Calculated properties

* ScZrRu3Ni3 (P-4m2), at 5 GPa: PBEsol volume 13.3 Å3/atom
* Ge2As2Te5 (P-3m1): LDA volume 26.1 Å3/atom
* MnTe (Fm-3m), spins ferromagnetic: PBE volume 24.0 Å3/atom [expt.: MnTe (P63/mmc): volume = 24.89 Å³/atom (diffraction)]
* Ti4GaAl3 (Pmmm), +1.5% biaxial strain in the (010) plane: PBE volume 16.4 Å3/atom
* LuAlZrO$_5$ (Amm2), 6 GPa: PBEsol volume 12.6 Å3/atom
* La$_2$FeAlO$_6$ (P4/mmm): CHGNet 0.3.0 (machine-learned potential) volume 11.7 Å3/atom
* KTlTeH6 (P42/mmc), at 3 GPa: PET-OMat-S (machine-learned potential) volume 14.9 Å3/atom
* thortveitite-type YPS, -3% (100) biaxial strain: SevenNet-l3i5 (machine-learned potential) volume 13.0 Å3/atom [expt.: unstrained Y2Si2O7 (C2/m): volume = 12.91 Å³/atom (100 K, diffraction)]